- BaSm2ZnO5 (No. 62): r²SCAN+D3 (remark: 4f levels left out) theoretical band gap Eg 3.53 eV
- potassium sulphide (No. 225), geometry from r2SCAN plus rVV10 nonlocal correlation: r²SCANh theoretical band gap Eg 3.36 eV
- CsCl-type thallium(I) bromide (No. 221), geometry from r2SCAN plus rVV10 nonlocal correlation: QSGW theoretical band gap Eg 3.81 eV; vs measured: band gap 2.68 eV (cubic, 298 K)
- minium (lead(II,IV) oxide), using the r²SCAN-relaxed structure: PBE0 theoretical band gap Eg 2.77 eV; vs measured: band gap 2.1 eV (powder, optical)
- Pb4(BO3)2(SO4) (No. 14): B3LYP theoretical band gap Eg 4.61 eV; vs measured: band gap 4.03 eV (monoclinic)
- Ga4SnS7 (No. 7): HSEsol theoretical band gap Eg 3.21 eV; vs measured: band gap 3.1 eV (monoclinic)
- jalpaite (Ag3CuS2), using the r²SCAN-relaxed structure: HSE06 with spin-orbit coupling theoretical band gap Eg 0.95 eV; vs measured: band gap 1.05 eV (tetragonal, 298 K, direct, approximate value)
- antifluorite potassium selenide: AM05 theoretical band gap Eg 2.24 eV
- indium(III) hydroxide (No. 148), using the r²SCAN-relaxed structure: HSE06 with spin-orbit coupling theoretical band gap Eg 4.63 eV; vs measured: In(OH)3 (cubic, Im-3): band gap 4.99 eV (powder, UV-vis diffuse reflectance)
- Li2ZnGe (No. 216), using the r²SCAN-relaxed structure: LC-ωPBE theoretical band gap Eg 3.92 eV
- LiMgVO4 (No. 63): B3LYP theoretical band gap Eg 5.42 eV; vs measured: band gap 3.43 eV (powder, UV-Vis diffuse reflectance)
- orthorhombic silver(I) chromate, using the r²SCAN-relaxed structure: an optimally tuned hybrid with spin-orbit coupling theoretical band gap Eg 3.26 eV; vs measured: band gap 1.75 eV